DFT results

* AlGa4As5 (R3m, No. 160): HSE06 calculated lowest direct band-gap energy E_dir 1.546 eV [observed: Al0.2Ga0.8As (alloy, F-43m): band gap = 1.7 eV (film, host layers of quantum well solar cell)]
* Zn4HgS5 (I-4, No. 82), (001) biaxial strain, ε = +1.6%: HSE06 calculated lowest direct band-gap energy E_dir 2.459 eV
* Ba2GeO4 (I4/mmm): evGW@r2SCAN calculated lowest direct band-gap energy E_dir 5.402 eV
* AlBP2 (P-4m2), +1% biaxial strain in the (001) plane, other dimensions held: TASK calculated lowest direct band-gap energy E_dir 1.407 eV
* Pb6S3SeTe2 (C2/m), +1.8% shear strain between [010] and [100]: PBEsol calculated lowest direct band-gap energy E_dir 0.318 eV
* Be3CdSeTe3 (R3m, No. 160), at 2 GPa: SCAN+rVV10 calculated lowest direct band-gap energy E_dir 2.317 eV
* AlB2N3 (I-4m2, No. 119): HSE06 calculated lowest direct band-gap energy E_dir 5.059 eV
* Al4InN5 (R-3m, No. 166), (0001) in-plane biaxial strain of +1.6%, no out-of-plane cell relaxation: HSE06 calculated lowest direct band-gap energy E_dir 4.329 eV [observed: Al0.8In0.2N (alloy, P63mc): band gap = 4.44 eV (film, in the basal plane, 300 K, spectroscopic ellipsometry)]
* CdHgC4N4S4 (I-4, No. 82), lattice fixed to that of HgZnC4N4S4: DD-r2SCANH calculated lowest direct band-gap energy E_dir 5.008 eV [observed: unstrained CdHgC4N4S4 (I-4): band gap = 3.27 eV]
* TaCa2NaO5 (Immm, No. 71): vdW-DF3-opt2 calculated lowest direct band-gap energy E_dir 3.261 eV
* AuYBaTe3 (Cmcm, No. 63): TM calculated lowest direct band-gap energy E_dir 0.868 eV
* GaBP2 (R3m, No. 160), (10-10) biaxial strain, ε = +1.5%: HSE06 calculated lowest direct band-gap energy E_dir 1.965 eV
* Hf2In2O7 (C2/m, No. 12): evGW@r2SCAN calculated lowest direct band-gap energy E_dir 4.819 eV
* Cd7CaO8 (P3m1, No. 156): r2SCANh+SOC calculated lowest direct band-gap energy E_dir 1.334 eV
* chalcopyrite GaCuSe2 (I-42d, No. 122), uniaxial strain ∥ [100]: +0.8%: WC (remark: doubtful: the gap is so narrow that the bands may be crossed or inverted) calculated lowest direct band-gap energy E_dir 0.080 eV [observed: unstrained GaCuSe2 (chalcopyrite, I-42d): band gap = 1.67 eV]
* TaLa3O7 (C222_1, No. 20): evGW0@r2SCAN calculated lowest direct band-gap energy E_dir 6.043 eV [observed: TaLa3O7 (orthorhombic weberite, Cmcm): band gap = 4.6 eV]
* Cu3TaS3Te (R3m): DD-RSH-CAM calculated lowest direct band-gap energy E_dir 3.601 eV
* CdAs2 (I4_122, No. 98), at 3 GPa: AM05 calculated lowest direct band-gap energy E_dir 0.988 eV
* Al5ScN6 (P-4m2, No. 115), (110) biaxial strain, ε = +0.8%: MS1 calculated lowest direct band-gap energy E_dir 3.122 eV
* Si3GeO8 (Pmmm, No. 47): HSE06 calculated lowest direct band-gap energy E_dir 6.282 eV
* Ga4InAs2P3 (R3m, No. 160): HSE06 calculated lowest direct band-gap energy E_dir 1.507 eV, directional harmonic mean hole mass ⟨1/mh*⟩⁻¹ 0.197 m_0
* MgLiVO4 (Cmcm), at 5 GPa: HSE06 calculated lowest direct band-gap energy E_dir 5.188 eV [observed: MgLiVO4 (Cmcm) at ambient pressure: band gap = 3.43 eV (powder, UV-Vis diffuse reflectance)]
* Al2InN3 (Imm2, No. 44), (010) biaxial strain, ε = +0.5%: HSE06 calculated lowest direct band-gap energy E_dir 2.994 eV
* LaBiAl2O6 (R3), +2% biaxial strain in the (0001) plane: HSE06 calculated lowest direct band-gap energy E_dir 4.575 eV